Simulation summary

- Pt2PdNi4 (R3m), (11-20) facet, 6.6 Å thick film: r²SCAN+rVV10 work function 4.72 eV
- Mg2ScCu (I4/mmm): DFT (PBEsol) bulk modulus 57 GPa
- TaNbVC2 (R3m): DFT (PBEsol) density of states within about 0.4 eV of the Fermi level 0.476 states/eV per atom
- La4SnPbGe4 (P4/m): hybrid DFT (HSE06) (remark: doubtful: it includes the strain energy of another functional's geometry) formation energy -0.88 eV/atom
- Rb2LiVS4 (Fddd): DFT (PBEsol) volume 27.0 Å³/atom [measured: volume 27.53 Å³/atom (diffraction)]
- TiV5Sn2 (P-4m2), Ge substituting for Sn, 1 in 8: PET-MAD-S 1.6 (machine-learned potential) substitution energy -1.00 eV
- Na2HSI (P21/m), Cl-for-S substitution, substituted fraction x = 1/8: r²SCAN+D3(BJ)-ATM net spin moment of the cell 1 μB
- HfTi2N2 (Immm): r²SCAN+SOC density of states within about 0.2 eV of the Fermi level 0.389 states/eV per atom
- Mg2Ge2SbAs3 (C2): hybrid DFT (HSE06) formation energy -0.29 eV/atom
- TaMoSe4 (Pmma), sheet, 3 layers: HSE06+D3(BJ) work function 5.70 eV
- Cs3H2F (I4/mmm), Cl-for-F substitution, substituted fraction x = 1/5: DFT (PBEsol) calculated widest gap near the Fermi level 2.509 eV, calculated gap between filled and empty levels 2.509 eV
- MgZn3In4As4Se4 (R3m): DFT (r2SCAN) formation energy -0.64 eV/atom
- Sr6SeTe5 (C2/m), (010) facet, 6.9 Å thick film: hybrid DFT (HSE06) calculated smallest direct gap 1.719 eV
- Mg2PtAl (P63/mmc), (0001) surface, 12.9 Å film: hybrid DFT (HSE06) density of states within about 0.2 eV of the Fermi level 0.244 states/eV per atom
- SrAgP (P63/mmc), (11-20) facet, 4.4 Å thick film: DFT (r2SCAN) surface energy 0.89 J/m2
- K2PbZrSe4 (P2/m), As-for-Se substitution (6-fold site), substituted fraction x = 1/16: DFT (PBEsol) (remark: doubtful) substitution energy 1.77 eV